Task: estimate the PET-MAD-S 1.6 (machine-learned potential) result for ordered Cs0.5Rb0.5KAuSb in Pm ((001) plane strained biaxially by -1.5%, remaining dimensions unchanged).
Answer: energy relative to the unstrained cell 1.943 meV/atom and mean in-plane stress, positive in tension -0.559 GPa

Task: estimate the PET-MAD-S 1.6 (machine-learned potential) result for ordered MgS0.4Se0.4Te0.2 in R3m.
Answer: shear modulus (Hill average) 18.46 GPa, Young's modulus (Hill average) 49.08 GPa, elastic constant C11 74.32 GPa, elastic constant C12 38.57 GPa, elastic constant C13 31.19 GPa and elastic constant C33 81.57 GPa

Q: What does PBEsol give for SrZnNCl in Cm?
A: The static dielectric constant is 16.

Q: What does PET-MAD-S 1.6 (machine-learned potential) give for ordered Sn0.2Si0.8C in P3m1 (remark: without LO-TO splitting)?
A: The highest zone-center phonon is 935 cm⁻¹.

Q: What does PBEsol+DMFT give for Hf2NPd in P6_3/mmc?
A: The largest lasting moment of a d shell in the paramagnet is 0.026 μB, the largest instantaneous moment of a d shell is 0.801 μB and the mass enhancement of the quasiparticles is 1.008.

Task: estimate the PBEsol result for BrCuO2Sr2 in R-3m.
Answer: elastic constant C33 84.06 GPa, elastic constant C44 16.86 GPa, Poisson's ratio (Hill average) 0.337, longitudinal speed of sound in a polycrystal 4.226 km/s, transverse speed of sound in a polycrystal 2.093 km/s and elastic Debye temperature 250.2 K

Task: estimate the r2SCAN result for ordered Sn0.4Si0.6 in Imm2 (P = 6 GPa).
Answer: volume 24 Å³ per atom

Task: estimate the PET-OMAD-S (machine-learned potential) result for ordered WVSi1.5Ge0.5 in Pm (remark: without LO-TO splitting).
Answer: highest zone-center phonon 440 cm⁻¹

Task: estimate the PBEsol result for Sc4AsSb3 in Cmmm.
Answer: bulk modulus 77 GPa

Task: estimate the PBEsol result for AsN2Ti3 in P6_3/mmc (using the Ti3AuN2 cell parameters).
Answer: phonon-limited resistivity at 300 K 48 μΩ cm

Task: estimate the r2SCAN+rVV10 result for alpha-GeS (-0.8% uniaxial deformation along [001]).
Answer: lowest optical phonon at the zone centre (negative if imaginary) 44.68 cm⁻¹

Q: What does LAK give for Cr2VW in Fm-3m?
A: The theoretical band gap is 0.0 eV.

Q: What does r2SCAN give for GeTa2 in I4/mmm (using the Ta2Sn cell parameters)?
A: The mean distance to the nearest neighbour is 2.923 Å and the mean distance from the Ge site to its 10 nearest neighbours is 2.944 Å.

Task: estimate the rev-vdW-DF2 result for MoS2Te2Zr in P3m1.
Answer: formation energy -0.8 eV per atom

Task: estimate the WC result for HfZrAg2 in P4mm.
Answer: formation energy -0.2 eV per atom

Task: estimate the HSE12 result for Li2NaSb in Fm-3m.
Answer: volume 20 Å³ per atom

Task: estimate the HSE06+BSE result for B4CO4 in I-4 (P = 10 GPa).
Answer: refractive index at 589 nm with excitons 1.952

Q: What does r2SCAN give for AuCa2CuP2 in P-6m2 (under biaxial strain of +1% in the (10-10) plane)?
A: The volume is 20 Å³ per atom.

Task: estimate the r2SCAN result for GaRh2Ti in I4/mmm.
Answer: phonon-limited resistivity at 300 K 28 μΩ cm

Q: What does r2SCAN+rVV10 give for S2Te4W3 in P1?
A: The mean distance from Te to its 3 nearest neighbours is 2.729 Å.

Task: estimate the HSE12s result for Al3PdTi2 in R-3m (using the Zr2PdAl3 cell parameters).
Answer: theoretical band gap 0.0 eV

Task: estimate the LAK result for LaCoGa3 in I4mm.
Answer: density of states within about 0.2 eV of the Fermi level 0.769 states/eV per atom

Q: What does HSE06 give for Ag2Br2HgI2 in P1?
A: The theoretical smallest direct gap is 2.290 eV.

Q: What does PET-OMAD-S (machine-learned potential) give for Lu2Pd2Si in Immm?
A: The volume is 19 Å³ per atom.

Q: What does HSE06 give for Ti6BAs2 in P-62m?
A: The lowest optical phonon at the zone centre (negative if imaginary) is 175.8 cm⁻¹.

Q: What does MACE-MPA-0 (machine-learned potential) give for Mo3Nb4Pt in Pmmm?
A: The formation energy is -0.2 eV per atom.

Q: What does r2SCAN give for ScSbSe3 in P21/m?
A: The hole mass (harmonic mean over directions) is 0.585 m_e.

Task: estimate the r2SCAN result for ordered Mg0.5Zn0.5Ag in Fm-3m.
Answer: volume 17 Å³ per atom
As measured, it has a volume of 16.78 Å³/atom (diffraction).

Q: What does PBEsol+SOC give for F4MoN2 in P-1 (P = 4 GPa)?
A: The largest spin moment on one atom is 1.707 μB and the largest orbital moment on one atom, in size is 0.153 μB.

Task: estimate the ωB97X result for Hg4Mg2S3Se3 in P1.
Answer: theoretical band gap 5.7 eV

Task: estimate the r2SCAN result for ordered CsAlSe1.5S0.5 in Pm.
Answer: mean distance from S to its 2 nearest neighbours 2.256 Å and mean distance from Se to its 2 nearest neighbours 2.394 Å

Task: estimate the HSE06 result for HfTa4 in C2/m.
Answer: formation energy 0.1 eV per atom